First-principles data

- CdIn2SnO6 [R3], +3% uniaxial strain along [1-100]: DFT-PBEsol (remark: without LO-TO splitting) highest Γ-point phonon frequency 591 cm^-1
- PtGe2 [Fm-3m], on the lattice of PtSn2: BEEF-vdW (remark: without LO-TO splitting) highest Γ-point phonon frequency 66 cm^-1
- AlTi$_5$ [P$\bar{6}$m2], under an applied pressure of 10 GPa: DFT (r2SCAN) (remark: without LO-TO splitting) highest Γ-point phonon frequency 373 cm^-1
- AuSrZn [Imma]: DFT-PBEsol (remark: without LO-TO splitting) highest Γ-point phonon frequency 148 cm^-1
- Ba$_4$CaTe$_5$ [I4/mmm]: hybrid DFT (HSE06) (remark: without LO-TO splitting) highest Γ-point phonon frequency 165 cm^-1
- AgTiZr [I4mm], uniaxially strained by +1% along [100]: hybrid DFT (HSE06) (remark: without LO-TO splitting) highest Γ-point phonon frequency 260 cm^-1
- ZrSn2S4Se2 [P3m1], at 1 GPa: r2SCAN+D3(BJ) (remark: without LO-TO splitting) highest Γ-point phonon frequency 354 cm^-1
- F$_6$KRhSr [P312]: PET-MAD-S 1.6 (machine-learned potential) (remark: without LO-TO splitting) highest Γ-point phonon frequency 517 cm^-1
- Cl$_6$CsPbTl [P312], ε$_{biax}$ = +2% in the (11$\bar{2}$0) plane, all other strains zero: DFT (r2SCAN) (remark: without LO-TO splitting) highest Γ-point phonon frequency 235 cm^-1
- RhSn$_2$ [I4/mcm]: HISS (remark: without LO-TO splitting) highest Γ-point phonon frequency 245 cm^-1
- Pd3Cu2Ge [Cmmm], -3% uniaxial strain along [010]: DFT (r2SCAN) (remark: without LO-TO splitting) highest Γ-point phonon frequency 220 cm^-1
- AsCuFSr [P4/nmm]: hybrid DFT (HSE06) (remark: without LO-TO splitting) highest Γ-point phonon frequency 284 cm^-1
- 3R-MoTe$_2$: rVV10 (remark: without LO-TO splitting) highest Γ-point phonon frequency 269 cm^-1; vs measured: MoTe2 (P63/mmc): highest zone-centre phonon 290 cm⁻¹ (micro-Raman)
- OZn [F$\bar{4}$3m], uniaxially strained by +1.2% along [001]: Tersoff (force field) (remark: without LO-TO splitting) highest Γ-point phonon frequency 701 cm^-1; vs measured: unstrained OZn (P63mc): highest zone-centre phonon 551.7 cm⁻¹ (single crystal, 10 K, inelastic neutron scattering)
- Ti$_2$W$_3$ [R$\bar{3}$m], ε$_{biax}$ = +3% in the (0001) plane, all other strains zero: hybrid DFT (HSE06) (remark: without LO-TO splitting) highest Γ-point phonon frequency 259 cm^-1
- F$_4$H$_2$KTl [I422]: DFT (r2SCAN) (remark: without LO-TO splitting) highest Γ-point phonon frequency 1323 cm^-1
- CuFe$_3$ [I4/mmm]: MACE-MPA-0 (machine-learned potential) (remark: without LO-TO splitting) highest Γ-point phonon frequency 204 cm^-1
- AgLuO$_2$Y [I4mm]: DFT-PBEsol (remark: without LO-TO splitting) highest Γ-point phonon frequency 539 cm^-1
- Ga$_2$In$_2$STe$_3$ [P3m1]: DFT (LDA) (remark: without LO-TO splitting) highest Γ-point phonon frequency 291 cm^-1
- NbCuIn2 [P4/mmm]: MACE-MPA-0 (machine-learned potential) (remark: without LO-TO splitting) highest Γ-point phonon frequency 208 cm^-1
- hexagonal diamond Si, under biaxial strain of -1% in the (11$\bar{2}$0) plane: SCC-DFTB (tight binding) (remark: without LO-TO splitting) highest Γ-point phonon frequency 512 cm^-1; vs measured: unstrained Si (4-layer polytype, P63/mmc): highest zone-centre phonon 516 cm⁻¹ (powder, Raman at room temperature)
- Cu$_8$Ru [I4/mmm]: MACE-MPA-0 (machine-learned potential) (remark: without LO-TO splitting) highest Γ-point phonon frequency 211 cm^-1
- AlHfTi$_6$ [P$\bar{6}$m2]: DFT-PBEsol (remark: without LO-TO splitting) highest Γ-point phonon frequency 285 cm^-1
- CsLiTe [P$\bar{6}$m2]: PBEsol+D3(BJ) (remark: without LO-TO splitting) highest Γ-point phonon frequency 369 cm^-1